First-principles data

[r2SCAN meta-GGA] Hf3C2Sn (P63/mmc): lattice parameter a = 3.324 Å, c-axis length = 19.70 Å; vs experiment: a = 3.316, c = 19.611 Å (polycrystal)
[r2SCAN meta-GGA] PbCd3Se2Te2 (Cm), antimony incorporated on the selenium sublattice (SbSe) (4-fold site), on 1 of 8 sublattice sites: lattice parameter a = 16.83 Å, lattice constant b = 4.508 Å, c-axis length = 7.815 Å, ⟨d⟩ from the doped site to its 4 NNs = 2.795 Å, change in cell volume per atom = 2.458 %
[r2SCAN meta-GGA] YMn2Al2C (P4/mmm): lattice parameter a = 3.889 Å, c-axis length = 5.677 Å
[r2SCAN meta-GGA] Nb3Ni5Sb5 (C2), titanium incorporated on the niobium sublattice (TiNb) (site 1 of 2), on 1 of 6 sublattice sites: lattice parameter a = 13.06 Å, lattice constant b = 5.923 Å, c-axis length = 9.269 Å, ⟨d⟩ from the doped site to its 4 NNs = 2.479 Å, change in cell volume per atom = -0.320 %
[r2SCAN meta-GGA] WMo2C3 (P-62m): lattice parameter a = 5.043 Å, c-axis length = 2.825 Å
[r2SCAN meta-GGA] In6P3AsSb2 (Pm), selenium incorporated on the phosphorus sublattice (SeP) (site 2 of 3), on 1 of 6 sublattice sites: lattice parameter a = 7.595 Å, lattice constant b = 4.403 Å, c-axis length = 10.71 Å, ⟨d⟩ from the doped site to its 4 NNs = 2.785 Å, change in cell volume per atom = 2.392 %
[r2SCAN meta-GGA] Mn3SnGe2 (P6/mmm), lead incorporated on the tin sublattice (PbSn), on 1 of 6 sublattice sites: lattice parameter a = 5.295 Å, c-axis length = 4.013 Å, ⟨d⟩ from the doped site to its 6 NNs = 2.672 Å, change in cell volume per atom = 0.527 %
[r2SCAN meta-GGA] ordered Ta0.125Nb0.875 (I4/mmm): lattice parameter a = 4.667 Å, c-axis length = 13.24 Å
[r2SCAN meta-GGA] V2W6CN7 (P3m1), sulfur incorporated on the nitrogen sublattice (S_N) (site 3 of 7), dopant: S, 4.76%: lattice parameter a = 2.859 Å, c-axis length = 22.66 Å, ⟨d⟩ from the doped site to its 6 NNs = 2.392 Å, change in cell volume per atom = 2.027 %
[r2SCAN meta-GGA] SnGe2 (Cm): lattice parameter a = 15.76 Å, lattice constant b = 4.199 Å, c-axis length = 10.06 Å
[r²SCAN+D3(BJ)] Pt5S4Se6 (P-3m1): lattice parameter a = 3.651 Å, c-axis length = 26.15 Å
[GGA-PBEsol] Sr2AgCu3Sb4 (C222), europium incorporated on the strontium sublattice (EuSr), on 1 of 6 sublattice sites: lattice parameter a = 6.443 Å, lattice constant b = 6.451 Å, c-axis length = 10.80 Å, ⟨d⟩ from the doped site to its 16 NNs = 3.486 Å, change in cell volume per atom = -0.493 %